With r2SCAN+rVV10, we obtain for SmZn5 in P6/mmm a volume per atom of 16.7 Å3/atom. As measured, SmZn5 (P6/mmm) has a volume of 17.68 Å³/atom (diffraction).